CoNi3Si8 (#65), +2.25% biaxial strain in (010), no Poisson relaxation by SevenNet-l3i5 (machine-learned potential) → E_strain 12.66 meV atom⁻¹, ⟨σ∥⟩ (tension positive) 6.303 GPa
Na3NbSe2Te2 (Fmm2) by HISS → electron band mass 1.03 m_e
AlHf2Zn (#47) by DFT (PBEsol) → polycrystalline shear wave velocity 2.238 km/s, elastic Debye temperature θD 285.3 K
BGa2N3 (#44), at a pressure of 7.5 GPa by DFT (r2SCAN) → electron band mass 0.30 m_e
HfMoO6Sr2 (#225) by r2SCAN+rVV10 (remark: doubtful: a missing or small moment may come from starting with too little spin, or none) → density of electronic states g(E) within roughly 0.2 eV on either side of the Fermi level 0.447 states/eV per atom
Cl3FMgTl2 (#71) by DFT (PBEsol) → softest optical mode frequency at q = 0 (negative if unstable) 28.48 cm⁻¹
AlO6ScZn3 (#160), at a pressure of 3 GPa by GW (G₀W₀@r2SCAN) → calculated electronic band gap 4.22 eV
Ba2GeO14Si3Zn4 (#6) by DFT (PBEsol) → cell volume per atom 14.3 Å³ per atom
OSr (#221) by hybrid DFT (HSE06) → electron band mass 0.50 m_e; vs experiment: OSr (Fm-3m): electron mass 0.77 m_e (polaron, Hall mobility)
AgGaSe2 (#72) by DFT (PBEsol) (remark: doubtful) → directional harmonic mean hole mass ⟨1/mh*⟩⁻¹ 0.727 m_e
HgSSeZn (#156), -4.5% biaxial strain parallel to (10-10) by TASK → calculated direct gap Eg,dir 1.236 eV
Au3In2Ni4 (#12) by hybrid DFT (HSE06) → formation enthalpy -0.06 eV per atom
ScGe3BiTe6 (R3m), at 2 GPa by r2SCAN+rVV10 → lattice parameter along the a axis 4.124 angstrom, lattice constant c 62.93 angstrom, density 6.650 g/cc, mean nearest-neighbor separation 2.850 angstrom, shortest Ge nearest-neighbour distance 2.764 angstrom, longest Ge–X distance (X = first-shell neighbor) 2.793 angstrom
GePd4 (#125) by PET-OMAD-S (machine-learned potential) → Voigt–Reuss–Hill shear modulus 35.52 GPa, Hill-averaged Young's modulus 99.57 GPa, c11 217.8 GPa, c12 149.8 GPa, c13 147.8 GPa, c33 196.7 GPa
KO2Y (#194), at a pressure of 10 GPa by hybrid DFT (HSE06) → bulk elastic modulus 130 GPa
Be5Fe (F-43m), +3% uniaxial strain along [001], other dimensions held by hybrid DFT (HSE06) → density of electronic states g(E) within roughly 0.2 eV on either side of the Fermi level 0.165 states/eV per atom, spin polarization near EF -44.74 %, maximum site-projected spin moment 2.546 μB
NbSe3Sn2Te3 (#156) by hybrid DFT (HSE06) → calculated electronic band gap 0.00 eV
AlMg2N4Sb (#31), uniaxially strained by -0.75% along [001] by hybrid DFT (HSE06) → calculated direct gap Eg,dir 3.155 eV, directional harmonic mean hole mass ⟨1/mh*⟩⁻¹ 0.799 m_e, E_strain 0.496 meV atom⁻¹, longitudinal stress in uniaxial tension (+) or compression (−) -1.599 GPa
Li2NaS2Se2Ta (#42) by r2SCAN0 → calculated direct gap Eg,dir 4.426 eV
Co4NiPt (#156) by DFT (r2SCAN) → net magnetization 1.40 μB/atom
Ge2Hf2Nb (#127) by hybrid DFT (HSE06) → cell volume per atom 18.0 Å³ per atom
LaOH (R-3m) by MACE-MPA-0 (machine-learned potential) → cell volume per atom 15.7 Å³ per atom
Al5GeIr4 (#65) by DFT (r2SCAN) → density of electronic states g(E) within roughly 0.2 eV on either side of the Fermi level 0.476 states/eV per atom
CN2Pd (#63), in the unit cell of NiCN2 by PBEsol+SOC (remark: doubtful: a missing or small moment may come from starting with too little spin, or none) → density of electronic states g(E) within roughly 0.4 eV on either side of the Fermi level 0.269 states/eV per atom
HI2Lu (#194), uniaxially strained by +0.8% along [11-20] by HSE06+D3 (remark: doubtful: the cell may not be fully relaxed) → cell volume per atom 26.3 Å³ per atom
LuGaO3 (Imma) by hybrid DFT (HSE06) → formation enthalpy -2.77 eV per atom
O2Si (#141) by DFT-LDA → cell volume per atom 8.5 Å³ per atom; vs experiment: O2Si (P3221): volume 12.58 Å³/atom (298 K, diffraction)
AuBi2CuO2Se2 (#115) by MACE-MPA-0 (machine-learned potential) (remark: without LO-TO splitting) → highest phonon wavenumber at q = 0 (without LO–TO splitting) 384 cm⁻¹
AlGaNP (#31) by CAM-B3LYP → strong optical absorption onset E_onset at 10 μm⁻¹ 5.470 eV, R(589 nm) 16.64 %, RI at 589 nm 2.378, k (589 nm) 0.000, RI at 193 nm 3.056, k (193 nm) 0.401
Cl3Si (#148) by PET-OMat-S+D3(BJ) (machine-learned potential) → bulk elastic modulus 6 GPa
Cl6Na2Pd (#148) by HSE06+D3(BJ) → calculated direct gap Eg,dir 2.910 eV, directional harmonic mean hole mass ⟨1/mh*⟩⁻¹ 1.144 m_e
C2GaGeV4 (#187) by TM (remark: doubtful: it includes the strain energy of another functional's geometry) → formation enthalpy -0.61 eV per atom